Calculations on hexagonal Ba2Cl6Sr (P-62m) with DFT-r2SCAN yield a theoretical smallest direct gap of 4.913 eV.
With DD-RSH-CAM, we obtain for Cd5ZnSTe5 (P3m1) a theoretical smallest direct gap of 1.414 eV.
Calculations on Cd2Zn2STe3 (P3m1) with HISS yield a theoretical smallest direct gap of 1.218 eV.
Calculations on cubic BiKNa2 (Fm-3m) with B3PW91 yield a theoretical smallest direct gap of 0.992 eV.
With DFT-HSE06, we obtain for orthorhombic calcium peroxide (Immm) a theoretical smallest direct gap of 4.753 eV.
Calculations on trigonal Cd3Hg2MgTe6 (P3m1) with DFT-HSE06 yield a theoretical smallest direct gap of 0.837 eV.
In experiments on unstrained LaGaO3 (orthorhombic perovskite, Pnma), the band gap is 4.4 eV. With B1WC, we obtain for rhombohedral LaGaO3 (R-3c) (+3.6% uniaxial strain along [1-100]) a theoretical smallest direct gap of 5.049 eV.
Calculations on Ba2SrBi2 (P-3m1) with revTPSS yield a theoretical smallest direct gap of 0.196 eV.
With DFT-HSE06, we obtain for tetragonal ordered Ba0.8Sr0.2O (I4/m) (shear strain of +3.38% between the [110] and [001] directions) a theoretical smallest direct gap of 3.486 eV.
With PBE0, we obtain for β-SeO2 (Pmc21) (-1.6% biaxial strain in the (001) plane) a theoretical smallest direct gap of 6.240 eV.
As measured, GeSe (Pnma) has a smallest direct gap of 1.15 eV (single crystal, room-temperature absorption). Calculations on cubic germanium selenide with LAK yield a theoretical smallest direct gap of 0.388 eV.
Measurements on Al0.5In0.5N (alloy, wurtzite, P63mc) find an optical gap of 2.56 eV (film, sputtered on sapphire, degenerate n-type 10^20-10^21 cm-3, Burstein-Moss shifted). Calculations on InAlN2 (Pmc21) (-2.4% biaxial strain in the (010) plane, other dimensions held) with HSE03 yield a theoretical smallest direct gap of 2.516 eV.
Calculations on rhombohedral BaH6Pd (R-3m) with DFT-PBEsol yield a theoretical smallest direct gap of 2.125 eV.
Calculations on Ba4Sn3O10 (I4/mmm) with DFT-r2SCAN yield a theoretical smallest direct gap of 2.518 eV.
Calculations on trigonal Cd2Pb2SSe3 (P3m1) with DFT-HSE06 yield a theoretical smallest direct gap of 2.106 eV.
With DFT-HSE06, we obtain for tetragonal AsCuIn2Te2 (I-4m2) a theoretical smallest direct gap of 0.585 eV.